Calculated properties

PET-MAD-S 1.6 (machine-learned potential) predicts that rock-salt SiC in No. 225 has a cell volume per atom of 8.2 Å^3/atom. As measured, SiC (R3m) has a volume of 10.33 Å³/atom (diffraction). DFT-PBEsol predicts that Sn₂GeSi₅ in No. 156 has a cell volume per atom of 23.6 Å^3/atom. PBE+D4 predicts that trigonal Te in No. 152 has a cell volume per atom of 32.6 Å^3/atom. Experiment gives Te (P3121) a volume of 33.99 Å³/atom (diffraction). MACE-MPA-0 (machine-learned potential) predicts that Pb2BiTaO6 in Amm2 has a cell volume per atom of 17.6 Å^3/atom. PET-OMat-S (machine-learned potential) predicts that Ag₇In₅ in No. 44 (+0.8% uniaxial strain along [100]) has a cell volume per atom of 20.5 Å^3/atom. DFT-PBE predicts that BaCaYBiO6 in F-43m has a cell volume per atom of 15.8 Å^3/atom. rev-vdW-DF2 predicts that WVSe₂Te₂ in No. 187 (spins alternating (0001) planes) has a cell volume per atom of 22.5 Å^3/atom. PET-OMat-S (machine-learned potential) gives HfZrTi₂O₈ in No. 21 (-2% uniaxial strain along [010]) a cell volume per atom of 12.9 Å^3/atom. DFT-PBEsol predicts that NaAgClBr in R3m (-1.5% biaxial strain in the (0001) plane) has a cell volume per atom of 22.5 Å^3/atom. GFN1-xTB (tight binding) predicts that Pb4SnSeTe4 in Imm2 (-1.2% uniaxial strain along [001]) has a cell volume per atom of 28.2 Å^3/atom. DFT-PBEsol gives Zn₃S₂Se in No. 8 a cell volume per atom of 20.3 Å^3/atom. MACE-MPA-0 (machine-learned potential) predicts that Al3V3N8 in P-6 (+0.8% uniaxial strain along [1-100]) has a cell volume per atom of 12.9 Å^3/atom.